DFT results

| crystal | space group | system | functional | result | experiment |
|---|---|---|---|---|---|
| GaB2N2P | Amm2 | - | r2SCAN+rVV10 | unit-cell parameter a 6.802 Å; cell length b 2.934 Å; lattice parameter c 15.69 Å; calculated density 3.188 g cm⁻³; mean nearest-neighbour (NN) spacing 1.577 Å | - |
| triclinic silver orthovanadate | P-1 | - | r²SCAN | unit-cell parameter a 4.987 Å; cell length b 5.619 Å; lattice parameter c 9.560 Å; calculated density 6.298 g cm⁻³; mean nearest-neighbour (NN) spacing 1.915 Å; shortest center-to-vertex distance in the Ag coordination polyhedron 2.155 Å | - |
| δ-molybdenum mononitride | P6₃mc | - | GGA-PBE | unit-cell parameter a 5.743 Å; lattice parameter c 5.659 Å; calculated density 9.036 g cm⁻³; mean nearest-neighbour (NN) spacing 2.146 Å; shortest center-to-vertex distance in the Mo coordination polyhedron 2.131 Å; largest Mo–ligand distance in the first coordination shell 2.227 Å | a = 5.725, c = 5.608 Å (hexagonal, superstructure cell with doubled axes); MoN (hexagonal): density 9.2 g/cm³ (298 K) |
| CuPt-ordered InGaSb2 | R3m | +1.5% biaxial strain in the (0001) plane | GGA-PBEsol | unit-cell parameter a 4.534 Å; lattice parameter c 21.75 Å; calculated density 5.506 g cm⁻³; mean nearest-neighbour (NN) spacing 2.709 Å; shortest center-to-vertex distance in the In coordination polyhedron 2.798 Å; largest In–ligand distance in the first coordination shell 2.822 Å | - |
| ScInN2 | P4/mmm | +0.5% uniaxial strain along [001] | LDA | unit-cell parameter a 3.182 Å; lattice parameter c 4.583 Å; calculated density 6.718 g cm⁻³; mean nearest-neighbour (NN) spacing 2.250 Å; shortest center-to-vertex distance in the N coordination polyhedron 2.250 Å; largest N–ligand distance in the first coordination shell 2.291 Å | - |
| Li3Fe3NbO8 | R-3m | +1.5% uniaxial strain along [0001] | GGA-PBE | unit-cell parameter a 6.020 Å; lattice parameter c 15.13 Å; calculated density 4.293 g cm⁻³; mean nearest-neighbour (NN) spacing 2.062 Å; shortest center-to-vertex distance in the Nb coordination polyhedron 1.995 Å; largest Nb–ligand distance in the first coordination shell 1.995 Å | - |
| tetragonal ordered Hf₀.₅Zr₀.₅SiO₄ | I-4m2 | -3% biaxial strain in the (001) plane | GGA-PBEsol | unit-cell parameter a 6.392 Å; lattice parameter c 6.105 Å; calculated density 6.043 g cm⁻³; mean nearest-neighbour (NN) spacing 1.693 Å; shortest center-to-vertex distance in the Si coordination polyhedron 1.621 Å; largest Si–ligand distance in the first coordination shell 1.622 Å | - |
| cubic titanium orthosilicate | F-43m | at 1.5 GPa | GGA-PBEsol | unit-cell parameter a 7.875 Å; calculated density 1.903 g cm⁻³; mean nearest-neighbour (NN) spacing 1.649 Å; shortest center-to-vertex distance in the Ti coordination polyhedron 1.790 Å; largest Ti–ligand distance in the first coordination shell 1.790 Å; volume strain εV -1.253 % | - |
| tetragonal CuSnO₂ | P4/nmm | - | rVV10 | unit-cell parameter a 3.869 Å; lattice parameter c 8.147 Å; calculated density 5.836 g cm⁻³; mean nearest-neighbour (NN) spacing 2.049 Å | - |
| orthorhombic ScBa₂TaO₆ | Pmm2 | - | r²SCAN | unit-cell parameter a 4.105 Å; cell length b 8.322 Å; lattice parameter c 4.130 Å; calculated density 7.022 g cm⁻³; mean nearest-neighbour (NN) spacing 2.160 Å | - |
| orthorhombic IrCo₂ | Immm | +3% biaxial strain in the (010) plane | GGA-PBE | unit-cell parameter a 2.705 Å; cell length b 3.482 Å; lattice parameter c 7.882 Å; calculated density 13.87 g cm⁻³; mean nearest-neighbour (NN) spacing 2.548 Å; shortest center-to-vertex distance in the Co coordination polyhedron 2.528 Å | - |
| W2Mo5CrN8 | Pm | -3% uniaxial strain along [010] | GGA-PBEsol | unit-cell parameter a 4.934 Å; cell length b 2.736 Å; lattice parameter c 11.28 Å; calculated density 11.03 g cm⁻³; mean nearest-neighbour (NN) spacing 2.116 Å; shortest center-to-vertex distance in the Mo coordination polyhedron 2.100 Å | - |
| monoclinic Sn₂Ge₅Se₇ | C2/m | -2% uniaxial strain along [001] | GGA-PBEsol | unit-cell parameter a 17.51 Å; cell length b 4.032 Å; lattice parameter c 9.699 Å; calculated density 6.023 g cm⁻³; mean nearest-neighbour (NN) spacing 2.757 Å; shortest center-to-vertex distance in the Ge coordination polyhedron 2.710 Å | - |
| HfZr2S6 | - | sheet, +3% uniaxial strain in its plane, at right angles to a shortest lattice vector | GGA-PBEsol | unit-cell parameter a 3.603 Å; cell length b 19.36 Å; mean nearest-neighbour (NN) spacing 2.543 Å; thickness between the outermost atoms 2.865 Å; shortest center-to-vertex distance in the Hf coordination polyhedron 2.531 Å; largest Hf–ligand distance in the first coordination shell 2.549 Å | - |
| cubic indium(III) nitride | - | +2% uniaxial strain along [111] | GGA-PBE | unit-cell parameter a 5.057 Å; calculated density 6.618 g cm⁻³; mean nearest-neighbour (NN) spacing 2.186 Å; shortest center-to-vertex distance in the In coordination polyhedron 2.186 Å; largest In–ligand distance in the first coordination shell 2.201 Å; mean transverse strain ε_trans -0.454 % | unstrained InN (cubic, F-43m): a = 4.98 Å (300 K), density 6.97 g/cm³ (X-ray) |
| rhombohedral CuInC₂O₆ | R-3 | +0.75% biaxial strain in the (0001) plane | GGA-PBE | unit-cell parameter a 4.886 Å; lattice parameter c 15.96 Å; calculated density 4.505 g cm⁻³; mean nearest-neighbour (NN) spacing 1.489 Å; shortest center-to-vertex distance in the In coordination polyhedron 2.207 Å; largest In–ligand distance in the first coordination shell 2.207 Å | - |
| zinc(II) oxide | - | +0.75% biaxial strain in the (0001) plane | GGA-PBE | unit-cell parameter a 3.312 Å; lattice parameter c 5.268 Å; calculated density 5.402 g cm⁻³; mean nearest-neighbour (NN) spacing 2.009 Å; shortest center-to-vertex distance in the Zn coordination polyhedron 2.009 Å; largest Zn–ligand distance in the first coordination shell 2.016 Å | unstrained ZnO (wurtzite, P63mc): a = 3.25, c = 5.213 Å (298 K); unstrained ZnO (zincite, P63mc): density 5.68 g/cm³ (specific gravity) |
| marcasite iron disulphide | - | +0.8% uniaxial strain along [001] | GGA-PBE | unit-cell parameter a 4.424 Å; cell length b 5.407 Å; lattice parameter c 3.417 Å; calculated density 4.873 g cm⁻³; mean nearest-neighbour (NN) spacing 2.227 Å; shortest center-to-vertex distance in the S coordination polyhedron 2.227 Å | FeS2 (marcasite, Pnnm): a = 4.447, b = 5.429, c = 3.385 Å (single crystal, 160 K, Pnnm setting, single-crystal X-ray diffraction, on the paper's own axes); unstrained FeS2 (marcasite, Pnnm): density 4.9 g/cm³ |
| cubic CoAl₃ | Pm-3m | - | GGA-PBEsol | unit-cell parameter a 3.763 Å; calculated density 4.360 g cm⁻³; mean nearest-neighbour (NN) spacing 2.661 Å; shortest center-to-vertex distance in the Co coordination polyhedron 2.661 Å; largest Co–ligand distance in the first coordination shell 2.661 Å | - |
| cubic MnAu₂Al | Fm-3m | - | GGA-PBEsol | unit-cell parameter a 6.314 Å; calculated density 12.56 g cm⁻³; mean nearest-neighbour (NN) spacing 2.734 Å | a = 6.358 Å (Cu2AlMn type (L21)) |
| HgMnFeO4 | Pc | - | PBE+U | unit-cell parameter a 3.020 Å; cell length b 5.733 Å; lattice parameter c 9.910 Å; β (conventional cell) 90.90 ° | - |
| TaNb2N3 | C2/m | at 7.5 GPa | GGA-PBE | unit-cell parameter a 5.409 Å; cell length b 9.244 Å; lattice parameter c 5.366 Å; calculated density 10.70 g cm⁻³; mean nearest-neighbour (NN) spacing 2.168 Å | - |
| orthorhombic titanium monosilicide | Cmmm | - | GGA-PBE | unit-cell parameter a 3.657 Å; cell length b 4.189 Å; lattice parameter c 3.811 Å; calculated density 4.320 g cm⁻³; mean nearest-neighbour (NN) spacing 2.641 Å | TiSi (orthorhombic, Pnma): density 4.34 g/cm³ (printed as specific gravity) |
| rhombohedral CdScInO₄ | R3m | -1.5% uniaxial strain along [0001] | GGA-PBE | unit-cell parameter a 3.503 Å; lattice parameter c 27.77 Å; calculated density 5.675 g cm⁻³; mean nearest-neighbour (NN) spacing 2.124 Å; shortest center-to-vertex distance in the Cd coordination polyhedron 2.182 Å; largest Cd–ligand distance in the first coordination shell 2.195 Å | - |
| rhombohedral Li₂Co₃TaO₈ | R-3m | +1% uniaxial strain along [0001] | GGA-PBEsol | unit-cell parameter a 5.756 Å; lattice parameter c 14.01 Å; calculated density 6.193 g cm⁻³; mean nearest-neighbour (NN) spacing 1.908 Å; shortest center-to-vertex distance in the O coordination polyhedron 1.898 Å; largest O–ligand distance in the first coordination shell 2.014 Å | - |
| monoclinic ordered In₀.₅Ga₀.₅P₀.₅Sb₀.₅ | Pm | -0.75% uniaxial strain along [100] | GGA-PBEsol | unit-cell parameter a 5.946 Å; cell length b 4.230 Å; lattice parameter c 8.503 Å; calculated density 5.238 g cm⁻³; mean nearest-neighbour (NN) spacing 2.504 Å; shortest center-to-vertex distance in the Sb coordination polyhedron 2.598 Å | - |
| trigonal Te | P3121 | +3.6% biaxial strain in the (0001) plane | PBE+D3(BJ) | unit-cell parameter a 4.470 Å; lattice parameter c 5.804 Å; calculated density 6.328 g cm⁻³; mean nearest-neighbour (NN) spacing 2.897 Å; shortest center-to-vertex distance in the Te coordination polyhedron 2.897 Å; largest Te–ligand distance in the first coordination shell 2.897 Å | unstrained Te (P3121): a = 4.45, c = 5.93 Å (298 K); unstrained Te (hexagonal-rhombohedral, metallic, P3121): density 6.24 g/cm³ |
| PdNi3Ge2Si2 | Pm | -1% biaxial strain in the (001) plane | GGA-PBE | unit-cell parameter a 5.513 Å; cell length b 3.291 Å; lattice parameter c 5.984 Å; calculated density 7.402 g cm⁻³; mean nearest-neighbour (NN) spacing 2.363 Å; shortest center-to-vertex distance in the Si coordination polyhedron 2.326 Å | - |
| MoReS4 | R3m | at 6 GPa | r2SCAN+D3(BJ) | unit-cell parameter a 3.133 Å; lattice parameter c 34.41 Å; calculated density 6.991 g cm⁻³; mean nearest-neighbour (NN) spacing 2.379 Å; shortest center-to-vertex distance in the S coordination polyhedron 2.368 Å; largest S–ligand distance in the first coordination shell 2.385 Å | - |
| famatinite-type Cu₃SbSe₄ | - | +2% biaxial strain in the (001) plane | GGA-PBEsol | unit-cell parameter a 5.745 Å; lattice parameter c 10.89 Å; calculated density 5.808 g cm⁻³; mean nearest-neighbour (NN) spacing 2.418 Å; shortest center-to-vertex distance in the Se coordination polyhedron 2.387 Å; largest Se–ligand distance in the first coordination shell 2.637 Å | Cu3SbSe4 (permingeatite, I-42m): a = 5.631, c = 11.23 Å (natural mineral, minor As on Sb site); unstrained Cu3SbSe4 (I-42m): density 6 g/cm³ (298 K, pycnometric) |
| CuPt-ordered InP₀.₅As₀.₅ | - | -0.5% uniaxial strain along [0001] | GGA-PBE | unit-cell parameter a 4.288 Å; lattice parameter c 20.91 Å; calculated density 5.019 g cm⁻³; mean nearest-neighbour (NN) spacing 2.599 Å; shortest center-to-vertex distance in the P coordination polyhedron 2.574 Å; largest P–ligand distance in the first coordination shell 2.605 Å | - |
| orthorhombic ordered Ba₀.₅Ca₀.₅Hf₀.₅Zr₀.₅O₃ | Pmmm | - | GGA-PBEsol | unit-cell parameter a 4.123 Å; cell length b 5.837 Å; lattice parameter c 5.842 Å; calculated density 6.415 g cm⁻³; mean nearest-neighbour (NN) spacing 2.227 Å; shortest center-to-vertex distance in the Hf coordination polyhedron 2.054 Å | - |